DFT results

ZrTi5Ga2O2 (Amm2), on the lattice of Hf5ZrGa2O2 by HISS -> density of states N(E) averaged over approximately EF ± 0.2 eV 0.401 states/eV per atom
ZrNi2Si3 (I4/mmm, no. 139) by optPBE-vdW -> formation energy per atom -0.63 eV/atom
Sr2ZnAg4Ga3 (P-4m2, no. 115) by r2SCAN meta-GGA -> formation energy per atom -0.29 eV/atom
MgCd3O4 (Pmmm, no. 47), under biaxial strain of +1.5% in the (001) plane by AM05 -> density of states N(E) averaged over approximately EF ± 0.2 eV 0.090 states/eV per atom, elastic strain energy 4.202 meV/atom, average in-plane stress (tensile positive) 3.569 GPa
C12H12O4 (C2/m, no. 12), external pressure of 4.5 GPa by HISS+SOC -> calculated Eg (direct) 6.464 eV
Sr2Ga2Bi (Cmmm, no. 65), ε_biax = +3% in the (001) plane, all other strains zero by HSE06 hybrid DFT -> calculated energy gap 0.00 eV
C2CuN2Se2 (C2/m, no. 12), external pressure of 2 GPa by r2SCAN+D4 (remark: doubtful) -> density of states N(E) averaged over approximately EF ± 0.2 eV 0.332 states/eV per atom, largest single-site spin moment (m_max) 0.000 μ_B
VMnPd6 (P4/mmm, no. 123) by DFT (PBEsol) -> formation energy per atom -0.25 eV/atom
tantalum(III) nitride (TaN) (P-62m, no. 189) by AM05 -> volume per atom 11.2 Å³ per atom [experiment: volume = 11.34 Å³/atom (diffraction)]
cubic monocalcium silicate perovskite (Pm-3m, no. 221), uniaxial [001] strain of -1.5% by PBEsol+D3 -> volume per atom 9.0 Å³ per atom [experiment: unstrained CaSiO3 (P-1): volume = 12.18 Å³/atom (diffraction)]
Zr4Ga2S (C2/m, no. 12) by r2SCAN meta-GGA -> volume per atom 19.5 Å³ per atom
Nb3Cr3Ge2 (R32) by DFT (PBEsol) -> volume per atom 14.2 Å³ per atom
In2Ga2P3Sb (Cm, no. 8), under biaxial strain of +3% in the (010) plane by DFT (PBEsol) -> maximum first-shell In–neighbour separation r_max 2.760 Å, lattice strain Δd/d0 of the (010) planes -2.097 %
Cd2Mg2SeTe3 (P3m1, no. 156) by DFT-LDA -> volume per atom 30.8 Å³ per atom
Co2FePd (P4/nmm) by MS1 (remark: doubtful: it includes the strain energy of another functional's geometry) -> formation energy per atom -0.18 eV/atom
tetragonal Nb4N3 by BLYP -> calculated energy gap 0.00 eV [experiment: NbN0.75 (alloy): band gap = 0 eV (metallic, no gap)]
In2GaAl2BAs6 (P1, no. 1), ordering with P1 symmetry, 60% of pairs unlike by PET-OMAD-S+D3(BJ) (machine-learned potential) -> B0 71 GPa
Ba2IrHgN (P4/mmm, no. 123) by HISS -> calculated energy gap 0.00 eV
C20H16Br4FeS8Se8 (P-1), -1.6% biaxial strain in the (010) plane by r2SCAN+D3(BJ) -> volume per atom 15.5 Å³ per atom
Zr8In4GaSn3 (I4/mmm, no. 139) by DFT (PBEsol) -> volume per atom 21.0 Å³ per atom
YSc2Ga2N5 (R3m, no. 160) by DFT (PBEsol) -> calculated Eg (direct) 0.888 eV
Ge6Se5Te (C2/m) by BEEF-vdW (remark: doubtful: it includes the strain energy of another functional's geometry) -> formation energy per atom -0.17 eV/atom
ThRhAs (F-43m, no. 216) by DFT (PBEsol) (remark: doubtful) -> ε(0) 27.7
chalcopyrite silver aluminum ditelluride by HSE06 hybrid DFT -> calculated energy gap 2.07 eV [experiment: band gap = 2.27 eV (chalcopyrite, 300 K)]